Computed values

- β-SrCN₂: r²SCANh low-frequency dielectric constant 7.2
- YSb₃Se₆ (Pm, monoclinic): r2SCAN volume 29.4 Å³/atom
- tetragonal BiOCl (P4/nmm, tetragonal), temperature: 300: r²SCAN+rVV10 r2SCAN BTE lattice thermal conductivity along c at 300 K 1.40 W m-1 K-1; vs experiment: thermal conductivity = 1.2 W/(m K) (polycrystal, in the basal plane, 295 K)
- Na₆LaSb₃ (Immm, orthorhombic): AMSET without the carriers' screening of phonons (r²SCAN's bands fitted to HSE06's, with spin-orbit coupling) electron mobility at 900 K (AMSET) 9 cm² V⁻¹ s⁻¹, n-type PF_max at 900 K calculated with AMSET 5.2 μW/(cm K²), Seebeck coefficient calculated with AMSET at 900 K and an electron concentration of 10¹⁹ cm⁻³ -340 μV/K, maximum figure of merit zT under electron doping at 900 K using an assumed lattice thermal conductivity 0.30, electron mobility μe at 900 K along the second-highest-mobility axis (AMSET) 9 cm² V⁻¹ s⁻¹, electron POP scattering rate at 900 K (undoped crystal) 421.6 per ps